DFT (PBEsol) predicts that trigonal AlGaN₂ (P3m1) (4 + 4 superlattice) has a κl,avg (300 K) of 124.0 W m⁻¹ K⁻¹, a κL (⊥ c, 300 K) of 158.4 W m⁻¹ K⁻¹, a lattice thermal conductivity κL along c at 300 K of 55.02 W m⁻¹ K⁻¹ and a Tr(κL)/3 at 300 K with zero isotopic mass variance of 134.7 W m⁻¹ K⁻¹. PET-MAD-S 1.6 (machine-learned potential) gives MgCdTe2 (P-4m2) a κl,avg (300 K) of 6.165 W m⁻¹ K⁻¹, a κL (⊥ c, 300 K) of 6.336 W m⁻¹ K⁻¹, a lattice thermal conductivity κL along c at 300 K of 5.824 W m⁻¹ K⁻¹ and a Tr(κL)/3 at 300 K with zero isotopic mass variance of 6.320 W m⁻¹ K⁻¹. r2SCAN meta-GGA gives zinc-blende SeZn (+3.38% shear strain between [110] and [001]) a κl,avg (300 K) of 18.14 W m⁻¹ K⁻¹ and a Tr(κL)/3 at 300 K with zero isotopic mass variance of 19.25 W m⁻¹ K⁻¹. In the lab, unstrained SeZn (F-43m) shows a thermal conductivity of 0.19 W/(cm K) (300 K, lattice part). DFT (PBEsol) predicts that CuAl2AsSe2 (I-4m2) (remark: doubtful: two programs disagree under PBEsol) has a κl,avg (300 K) of 9.377 W m⁻¹ K⁻¹ and a Tr(κL)/3 at 300 K with zero isotopic mass variance of 9.548 W m⁻¹ K⁻¹. PET-OMAD-S (machine-learned potential) gives ZnO (F-43m) a κl,avg (300 K) of 50.23 W m⁻¹ K⁻¹ and a Tr(κL)/3 at 300 K with zero isotopic mass variance of 55.60 W m⁻¹ K⁻¹. Experimentally, ZnO (wurtzite, P63mc) has a thermal conductivity of 60 W/(m K) (300 K). r2SCAN meta-GGA predicts that tetragonal Li₂NaRbS₂ (P4mm) has a κl,avg (300 K) of 2.071 W m⁻¹ K⁻¹, a κL (⊥ c, 300 K) of 2.491 W m⁻¹ K⁻¹, a lattice thermal conductivity κL along c at 300 K of 1.230 W m⁻¹ K⁻¹ and a Tr(κL)/3 at 300 K with zero isotopic mass variance of 2.084 W m⁻¹ K⁻¹. r2SCAN meta-GGA gives tetragonal Mg₄O₅Zn (I4/m) (+0.5% biaxial strain in the (100) plane) a κl,avg (300 K) of 18.79 W m⁻¹ K⁻¹, a κL (⊥ c, 300 K) of 18.75 W m⁻¹ K⁻¹, a lattice thermal conductivity κL along c at 300 K of 18.88 W m⁻¹ K⁻¹ and a Tr(κL)/3 at 300 K with zero isotopic mass variance of 19.37 W m⁻¹ K⁻¹. PET-MAD-S 1.6 (machine-learned potential) predicts that trigonal AlGa₂N₃ (P3m1) (+1.5% uniaxial strain along [0001]) has a κl,avg (300 K) of 127.0 W m⁻¹ K⁻¹, a κL (⊥ c, 300 K) of 141.8 W m⁻¹ K⁻¹, a lattice thermal conductivity κL along c at 300 K of 97.34 W m⁻¹ K⁻¹ and a Tr(κL)/3 at 300 K with zero isotopic mass variance of 141.4 W m⁻¹ K⁻¹. PET-OMat-S+D3(BJ) (machine-learned potential) predicts that GaAl3As4 (P-43m) (-1.5% biaxial strain in the (001) plane) has a κl,avg (300 K) of 41.90 W m⁻¹ K⁻¹, a κL (⊥ c, 300 K) of 41.19 W m⁻¹ K⁻¹, a lattice thermal conductivity κL along c at 300 K of 43.32 W m⁻¹ K⁻¹ and a Tr(κL)/3 at 300 K with zero isotopic mass variance of 42.34 W m⁻¹ K⁻¹. DFT (PBEsol) predicts that chalcopyrite-type P₂SiZn has a κl,avg (300 K) of 26.44 W m⁻¹ K⁻¹, a κL (⊥ c, 300 K) of 25.34 W m⁻¹ K⁻¹, a lattice thermal conductivity κL along c at 300 K of 28.63 W m⁻¹ K⁻¹ and a Tr(κL)/3 at 300 K with zero isotopic mass variance of 27.36 W m⁻¹ K⁻¹. PET-OMat-S (machine-learned potential) predicts that Sr2OTe (P4/nmm) has a κl,avg (300 K) of 2.860 W m⁻¹ K⁻¹, a κL (⊥ c, 300 K) of 3.223 W m⁻¹ K⁻¹, a lattice thermal conductivity κL along c at 300 K of 2.135 W m⁻¹ K⁻¹ and a Tr(κL)/3 at 300 K with zero isotopic mass variance of 2.885 W m⁻¹ K⁻¹. DFT (PBEsol) gives tetragonal In₂NP (P4̄m2) (remark: metallic, and in good metals electrons carry most of the heat; the lattice part leaves out scattering by electrons, so may be too high) a κl,avg (300 K) of 27.86 W m⁻¹ K⁻¹, a κL (⊥ c, 300 K) of 29.89 W m⁻¹ K⁻¹ and a Tr(κL)/3 at 300 K with zero isotopic mass variance of 27.94 W m⁻¹ K⁻¹. DFT (PBEsol) predicts that AlN (Fm-3m) has a κl,avg (300 K) of 76.35 W m⁻¹ K⁻¹ and a Tr(κL)/3 at 300 K with zero isotopic mass variance of 76.42 W m⁻¹ K⁻¹. In the lab, AlN (2H, P63mc) shows a thermal conductivity of 285 W/(m K). DFT (PBEsol) gives orthorhombic O₅Ta₂ (Pmmn) (+0.8% biaxial strain in the (100) plane) a κl,avg (300 K) of 12.84 W m⁻¹ K⁻¹ and a Tr(κL)/3 at 300 K with zero isotopic mass variance of 12.84 W m⁻¹ K⁻¹. Measurements on O5Ta2 (phase not stated) find a thermal conductivity of 0.12 W/(m K) (cross-plane, 0.5-2.0 um sputtered film on silicon). DFT (PBEsol) predicts that rhombohedral CdMg₂O₅Zn₂ (R3̄m) (+0.75% uniaxial strain along [1-100]) (remark: doubtful: the result may have an error that comes from the set-up or the analysis) has a κl,avg (300 K) of 5.587 W m⁻¹ K⁻¹, a κL (⊥ c, 300 K) of 6.308 W m⁻¹ K⁻¹, a lattice thermal conductivity κL along c at 300 K of 4.144 W m⁻¹ K⁻¹ and a Tr(κL)/3 at 300 K with zero isotopic mass variance of 5.669 W m⁻¹ K⁻¹. r2SCAN meta-GGA gives rhombohedral HfO₃Pb (R3̄) (remark: doubtful) a κl,avg (300 K) of 6.808 W m⁻¹ K⁻¹, a κL (⊥ c, 300 K) of 9.719 W m⁻¹ K⁻¹ and a Tr(κL)/3 at 300 K with zero isotopic mass variance of 6.819 W m⁻¹ K⁻¹. r2SCAN meta-GGA gives rhombohedral LiNbO₆Se (R3) a κl,avg (300 K) of 9.165 W m⁻¹ K⁻¹, a κL (⊥ c, 300 K) of 8.723 W m⁻¹ K⁻¹, a lattice thermal conductivity κL along c at 300 K of 10.05 W m⁻¹ K⁻¹ and a Tr(κL)/3 at 300 K with zero isotopic mass variance of 9.208 W m⁻¹ K⁻¹. PET-MAD-S 1.6 (machine-learned potential) predicts that Al4N3P (P-43m) (+0.75% biaxial strain in the (001) plane) has a κl,avg (300 K) of 86.47 W m⁻¹ K⁻¹, a κL (⊥ c, 300 K) of 86.96 W m⁻¹ K⁻¹, a lattice thermal conductivity κL along c at 300 K of 85.48 W m⁻¹ K⁻¹ and a Tr(κL)/3 at 300 K with zero isotopic mass variance of 86.49 W m⁻¹ K⁻¹. DFT (PBEsol) gives rutile-type O₂Zr (P4₂/mnm) a κl,avg (300 K) of 17.05 W m⁻¹ K⁻¹, a κL (⊥ c, 300 K) of 15.23 W m⁻¹ K⁻¹, a lattice thermal conductivity κL along c at 300 K of 20.71 W m⁻¹ K⁻¹ and a Tr(κL)/3 at 300 K with zero isotopic mass variance of 17.28 W m⁻¹ K⁻¹. When O2Zr (phase not stated) is measured, the thermal conductivity is 1.97 W/(m K) (crucible material) and the thermal conductivity is 2 W/(m K) (273 to 1473 K). r2SCAN meta-GGA gives NaBe4As3 (R-3m) a κl,avg (300 K) of 4.936 W m⁻¹ K⁻¹, a κL (⊥ c, 300 K) of 6.422 W m⁻¹ K⁻¹, a lattice thermal conductivity κL along c at 300 K of 1.963 W m⁻¹ K⁻¹ and a Tr(κL)/3 at 300 K with zero isotopic mass variance of 4.936 W m⁻¹ K⁻¹. PET-OMAD-S (machine-learned potential) predicts that trigonal As₂CaZn₂ (P3̄m1) (-3% biaxial strain in the (0001) plane) has a κl,avg (300 K) of 4.638 W m⁻¹ K⁻¹, a κL (⊥ c, 300 K) of 5.101 W m⁻¹ K⁻¹, a lattice thermal conductivity κL along c at 300 K of 3.711 W m⁻¹ K⁻¹ and a Tr(κL)/3 at 300 K with zero isotopic mass variance of 4.685 W m⁻¹ K⁻¹. PET-MAD-S 1.6 (machine-learned potential) predicts that CuBiS2 (Pnma) has a κl,avg (300 K) of 2.253 W m⁻¹ K⁻¹ and a Tr(κL)/3 at 300 K with zero isotopic mass variance of 2.256 W m⁻¹ K⁻¹. Experiment gives it a thermal conductivity of 0.5 W/(m K) (300 K). r2SCAN meta-GGA gives NaCl-type BaTe a κl,avg (300 K) of 8.615 W m⁻¹ K⁻¹ and a Tr(κL)/3 at 300 K with zero isotopic mass variance of 8.923 W m⁻¹ K⁻¹. PET-MAD-S 1.6 (machine-learned potential) gives cubic Li₂O (Fm3̄m) (-1% uniaxial strain along [001]) a κl,avg (300 K) of 29.19 W m⁻¹ K⁻¹, a κL (⊥ c, 300 K) of 28.78 W m⁻¹ K⁻¹, a lattice thermal conductivity κL along c at 300 K of 30.00 W m⁻¹ K⁻¹ and a Tr(κL)/3 at 300 K with zero isotopic mass variance of 30.78 W m⁻¹ K⁻¹. r2SCAN meta-GGA gives tetragonal Cd₄SSeTe₂ (P4̄2m) (remark: doubtful) a κl,avg (300 K) of 4.056 W m⁻¹ K⁻¹, a κL (⊥ c, 300 K) of 4.181 W m⁻¹ K⁻¹, a lattice thermal conductivity κL along c at 300 K of 3.807 W m⁻¹ K⁻¹ and a Tr(κL)/3 at 300 K with zero isotopic mass variance of 4.105 W m⁻¹ K⁻¹. r2SCAN meta-GGA gives HfGeO4 (P-421m) (remark: doubtful: two programs disagree under PBEsol) a κl,avg (300 K) of 10.31 W m⁻¹ K⁻¹, a κL (⊥ c, 300 K) of 9.536 W m⁻¹ K⁻¹, a lattice thermal conductivity κL along c at 300 K of 11.86 W m⁻¹ K⁻¹ and a Tr(κL)/3 at 300 K with zero isotopic mass variance of 10.40 W m⁻¹ K⁻¹. r2SCAN meta-GGA gives trigonal MgSeTe₂Zn₂ (P3m1) (+3.6% uniaxial strain along [0001]) a κl,avg (300 K) of 6.114 W m⁻¹ K⁻¹, a κL (⊥ c, 300 K) of 6.313 W m⁻¹ K⁻¹, a lattice thermal conductivity κL along c at 300 K of 5.717 W m⁻¹ K⁻¹ and a Tr(κL)/3 at 300 K with zero isotopic mass variance of 6.327 W m⁻¹ K⁻¹. r²SCAN+D3(BJ) gives Hf2SeS3 (P-3m1) a κl,avg (300 K) of 9.571 W m⁻¹ K⁻¹, a κL (⊥ c, 300 K) of 12.92 W m⁻¹ K⁻¹, a lattice thermal conductivity κL along c at 300 K of 2.876 W m⁻¹ K⁻¹ and a Tr(κL)/3 at 300 K with zero isotopic mass variance of 9.631 W m⁻¹ K⁻¹. PET-MAD-S 1.6+D3(BJ) (machine-learned potential) gives ZrTiSi2O8 (I-4m2) a κl,avg (300 K) of 10.91 W m⁻¹ K⁻¹, a κL (⊥ c, 300 K) of 10.28 W m⁻¹ K⁻¹, a lattice thermal conductivity κL along c at 300 K of 12.16 W m⁻¹ K⁻¹ and a Tr(κL)/3 at 300 K with zero isotopic mass variance of 11.01 W m⁻¹ K⁻¹. PET-OMAD-S+D3(BJ) (machine-learned potential) gives zinc-blende InN (+2.4% biaxial strain in the (001) plane) a κl,avg (300 K) of 96.40 W m⁻¹ K⁻¹, a κL (⊥ c, 300 K) of 98.24 W m⁻¹ K⁻¹, a lattice thermal conductivity κL along c at 300 K of 92.73 W m⁻¹ K⁻¹ and a Tr(κL)/3 at 300 K with zero isotopic mass variance of 97.27 W m⁻¹ K⁻¹. When unstrained InN (P63mc) is measured, the thermal conductivity is 120 W/(m K) (295 K) and the thermal conductivity is 1.2 W/(cm K). PET-OMAD-S (machine-learned potential) gives Na2O (Fm-3m) a κl,avg (300 K) of 6.604 W m⁻¹ K⁻¹ and a Tr(κL)/3 at 300 K with zero isotopic mass variance of 6.605 W m⁻¹ K⁻¹. r2SCAN meta-GGA gives cubic BeS₄Zn₃ (P4̄3m) a κl,avg (300 K) of 17.88 W m⁻¹ K⁻¹ and a Tr(κL)/3 at 300 K with zero isotopic mass variance of 19.26 W m⁻¹ K⁻¹.